Computed values

| crystal | symmetry | case | experimental value | functional | remark | result |
|---|---|---|---|---|---|---|
| HfTaC2 | P4/mmm | - | - | PET-MAD-S 1.6 (machine-learned potential) | - | volume per atom 11.7 Å3/atom |
| FeB-type titanium monoboride (001) | - | 6.8 Å film | - | DFT-PBEsol | - | vacuum work function 3.69 eV |
| indium monophosphide (InP) | - | (110)-oriented slab, about 8 Å thick | - | PBE+D4 | - | conduction band minimum below the vacuum level 3.89 eV |
| Fe2CoNi | Cmcm | - | - | EAM (force field) | doubtful: it relaxed to a cell whose proportions differ from the given one's by over 8% | modulus of rigidity (Hill average) 54.55 GPa; Hill-averaged Young's modulus 146.7 GPa; VRH Poisson's ratio 0.345; polycrystalline P-wave velocity 5.261 km s⁻¹; transverse acoustic velocity v_T in polycrystalline form 2.562 km s⁻¹; θ_D from elastic constants 380.1 K |
| A15 Ta3Sb | - | - | volume 18.24 Å³/atom (diffraction) | SevenNet-l3i5 (machine-learned potential) | - | volume per atom 18.6 Å3/atom |
| SnPbSi4Ge6 | Pm | neutral missing germanium atom (site 6 of 6), 24-atom cell | - | DFT-PBE | - | density of electronic states g(E) within roughly 0.4 eV on either side of the Fermi level 0.239 states/eV per atom |
| Ge2SSe | P21/m | sheet, 2 layers | bulk Ge2SSe (alloy, Pnma): smallest direct gap 1.38 eV (polarised absorption and photoreflectance) | HSE06@PBE | - | calculated E_g^dir 1.975 eV |
| ordered ZnSe0.5Te0.5 | P-4m2 | neutral missing tellurium atom, 32-atom cell | - | DFT-PBEsol | - | mean outward relaxation of the nearest neighbours around the defect -0.155 Å; largest atomic shift in the host crystal 0.828 Å |
| ordered Ta0.5Nb0.5N | P-6 | - | - | RPBE | - | volume per atom 11.8 Å3/atom |
| TaMoS2Se2 | P-6m2 | phosphorus incorporated on the sulfur sublattice, 1 in 8 | - | rev-vdW-DF2 | - | substitutional energy 2.11 eV |
| CaCH2O3Cl | C2/m | neutral missing carbon atom, 32-atom cell, from the pure elements | - | PET-OMat-S (machine-learned potential) | - | E_form 3.14 eV |
| β-Ti3Au | Pm-3n | hafnium incorporated on the titanium sublattice, 16.7% Hf | - | DFT-r2SCAN | - | density of electronic states g(E) within roughly 0.4 eV on either side of the Fermi level 0.987 states/eV per atom |
| NbWSe4 | P-6m2 | under -2.4% of biaxial strain in the (0001) plane | - | DFT (LDA) | - | density of electronic states g(E) within roughly 0.4 eV on either side of the Fermi level 0.427 states/eV per atom |
| gallium(III) antimonide (GaSb) | - | (110)-oriented surface, 13.2 Å film | electron affinity 4.06 eV (single crystal, (110) face, photoelectric threshold minus gap) | PW91 | - | conduction band minimum below the vacuum level 3.92 eV |
| CoNiAl2 | P4/mmm | - | - | DFT-PBEsol | - | polycrystalline P-wave velocity 6.651 km s⁻¹; transverse acoustic velocity v_T in polycrystalline form 3.411 km s⁻¹; θ_D from elastic constants 503.5 K |
| ordered CuIn0.25Ga0.75O2 | P2/m | aluminum incorporated on the gallium sublattice (site 1 of 3), 1 in 6 | - | DFT-r2SCAN | - | unit cell dimension a 5.282 Å; cell parameter along the b axis 3.029 Å; c 11.46 Å; average bond length at the dopant site (6 nearest neighbors) 1.956 Å; relative change in volume per atom -1.018 % |
| Fe3Ru | Imm2 | - | - | DFT-PBEsol | - | ρ 10.33 g/cm^3; mean nearest-neighbor separation 2.429 Å; unit cell dimension a 2.527 Å; cell parameter along the b axis 7.896 Å; c 4.328 Å; average bond length from Ru to its 12 closest atoms 2.486 Å |
| hcp lutecium (0001) | - | 10.7 Å film | - | DFT (LDA) | doubtful: it includes the strain energy of another functional's geometry | surface formation energy 1.34 J m-2 |
| ordered Si0.5Ge0.25Sn0.25 | Pmm2 | neutral missing germanium atom, 32-atom cell, from the pure elements | - | PET-MAD-S 1.6 (machine-learned potential) | - | E_form 2.32 eV |
| diantimony trisulfide (Sb2S3) | R-3m | neutral missing sulfur atom (3-fold site), under -0.5% of biaxial strain in the (0001) plane, 35-atom cell, Sb-rich | - | PBE+D3(BJ) | - | E_form 0.91 eV |
| HfZrCN | P3m1 | (11-20) surface, 4.8 Å film | - | PET-MAD-S 1.6 (machine-learned potential) | - | surface formation energy 3.03 J m-2 |
| SnSSe (110) | Imma | 8.0 Å film | - | DFT-r2SCAN | - | IP 6.05 eV |
| D03 triiron silicide (110) | - | 7.9 Å film | - | DFT-PBE | - | mean nearest-neighbor separation 2.422 Å; slab thickness between the outermost nuclei 6.073 Å; minimum interatomic distance 2.411 Å |
| ScZnInO4 | R3m | aluminum incorporated on the zinc sublattice, 1 in 4 | - | DFT-r2SCAN | doubtful | cell spin magnetic moment 0.239 μ_B; largest atomic spin magnetic moment 0.048 μ_B |
| Si2GeC | P-4m2 | - | - | DFT-PBE | - | density of electronic states g(E) within roughly 0.4 eV on either side of the Fermi level 0.190 states/eV per atom |
| ordered Sn0.4Si0.1Ge0.5 | R3m | - | - | PET-MAD-S 1.6 (machine-learned potential) | - | elastic constant C44 24.30 GPa; VRH Poisson's ratio 0.289; Vickers hardness predicted by an empirical model 3.879 GPa |
| 3R-copper indium oxide (11-20) | - | 5.0 Å film | - | PBE+D3 | - | conduction band minimum below the vacuum level 4.44 eV |
| monoclinic zirconium(IV) oxide (010) | - | 7.8 Å film | ZrO2 (monoclinic, P21/c): mean surface energy 2.9 J/m² (surface enthalpy, hydrated surface, averaged over facets, calorimetry on nanoparticles) | DFT-PBEsol | - | surface formation energy 2.45 J m-2 |
| B20 ruthenium monosilicide (001) | - | 7.0 Å film | - | DFT-PBEsol | - | vacuum work function 4.80 eV |
| manganese diselenide (MnSe2) | Pa-3 | (001)-oriented surface, 11.6 Å film | - | DFT-r2SCAN | not the ground state; doubtful: it includes the strain energy of another functional's geometry | surface formation energy -0.07 J m-2 |
| BiSbMnFeO6 | R3 | - | - | PET-OMat-S (machine-learned potential) | doubtful: the cell and its end members may not have kept one structure | energy of mixing ΔE_mix (reference states: Bi2MnFeO6 and Sb2MnFeO6, both in space group R3) 3.329 meV/atom |
| scandium sesquioxide (Sc2O3) | R-3c | - | Sc2O3 (Ia-3): band gap 6.0 eV (approximate) | B3LYP | - | calculated energy gap 6.23 eV |